First-principles data

Q: What does PBEsol give for Mn2Fe2InGa3 (Fmmm) (remark: not the ground state)?
A: The ΔE_f is 0.02 eV/atom.

Q: What does HSE06 give for AlPt2Nb (P4/mmm)?
A: The ΔE_f is -0.97 eV/atom.

Task: estimate the vdW-DF2 result for IrLiRb2Br6 (P-3m1).
Answer: ΔE_f -1.45 eV/atom

Q: What does HSE06 give for Zn2AuZr (F-43m) (remark: doubtful: it includes the strain energy of another functional's geometry)?
A: The ΔE_f is -0.38 eV/atom.

Task: estimate the N12 result for BiScSr2O6 (R-3) (remark: doubtful: it includes the strain energy of another functional's geometry).
Answer: ΔE_f -2.39 eV/atom

Q: What does PBEsol give for MoZrCN (P31m)?
A: The ΔE_f is -0.60 eV/atom.

Task: estimate the MACE-MPA-0 (machine-learned potential) result for ordered Mg0.2Zn0.8 (I4/m).
Answer: ΔE_f -0.03 eV/atom

Q: What does RPA@r2SCAN give for IrVGe (F-43m)?
A: The ΔE_f is -0.47 eV/atom.

Q: What does PBEsol give for ZrScPSe (R3m)?
A: The ΔE_f is -1.56 eV/atom.

Task: estimate the r2SCAN result for Ag2HgPbS2Te2 (Fmm2).
Answer: ΔE_f -0.15 eV/atom

Q: What does PET-OMAD-S (machine-learned potential) give for BeMgGe2As4 (I-4)?
A: The ΔE_f is -0.16 eV/atom.

Q: What does r2SCAN+SOC give for Al3BN3Sb (P3m1)?
A: The ΔE_f is -0.71 eV/atom.

Task: estimate the HSE06 result for InPt2Ta2 (I4/mmm).
Answer: ΔE_f -0.59 eV/atom

Q: What does r2SCAN give for CuPtCaSi2 (I-4m2)?
A: The ΔE_f is -0.71 eV/atom.

Q: What does HSE06 give for ordered Mo0.5W0.5Rh3 (P-6m2)?
A: The ΔE_f is -0.33 eV/atom.

Task: estimate the r2SCAN+rVV10 result for Cu2BeGeTe4 (I-42m).
Answer: ΔE_f -0.17 eV/atom

Task: estimate the PET-OMAD-S+D3(BJ) (machine-learned potential) result for GaInTe3 (Cmc2_1).
Answer: ΔE_f -0.21 eV/atom

Task: estimate the PET-OMat-S (machine-learned potential) result for In3As2 (R-3m).
Answer: ΔE_f -0.06 eV/atom

Task: estimate the rev-vdW-DF2 result for tetragonal BiOI (P4/nmm).
Answer: ΔE_f -1.23 eV/atom

Task: estimate the TM result for Al2GaP2Sb (I-4m2).
Answer: ΔE_f -0.25 eV/atom

Task: estimate the PET-OMat-S (machine-learned potential) result for Zn2IrSr (R3m).
Answer: ΔE_f -0.30 eV/atom

Task: estimate the TM result for PtIrMoW (Pmmm).
Answer: ΔE_f -0.27 eV/atom

Task: estimate the PBEsol result for RhAgSe2 (R-3m).
Answer: ΔE_f -0.20 eV/atom

Task: estimate the PBEsol result for MoCoF6 (R-3) (remark: not the ground state).
Answer: ΔE_f -2.09 eV/atom

Q: What does SevenNet-0 (machine-learned potential) give for AuPdO2 (R-3m)?
A: The ΔE_f is 0.04 eV/atom.

Task: estimate the PET-MAD-S 1.6 (machine-learned potential) result for TaSi3CGe3 (Pmm2).
Answer: ΔE_f 0.24 eV/atom

Task: estimate the SOGGA result for Sn4PdPt (P4/mmm).
Answer: ΔE_f -0.49 eV/atom

Task: estimate the HSE06 result for PtGe (P4/nmm).
Answer: ΔE_f -0.52 eV/atom
In experiments on PtGe (Pnma), the formation enthalpy is -90.79 kJ/mol (direct synthesis calorimetry).

Task: estimate the rVV10 result for Cl3F (Cmc21).
Answer: ΔE_f -0.39 eV/atom

Q: What does LDA give for RbPTe3 (Immm) (remark: doubtful: it includes the strain energy of another functional's geometry)?
A: The ΔE_f is -0.23 eV/atom.

Task: estimate the PBEsol result for CuLaY2 (P4mm).
Answer: ΔE_f -0.04 eV/atom

Task: estimate the HSE06 result for AuLa2CaBa (P4/mmm) (remark: doubtful: it includes the strain energy of another functional's geometry).
Answer: ΔE_f -0.21 eV/atom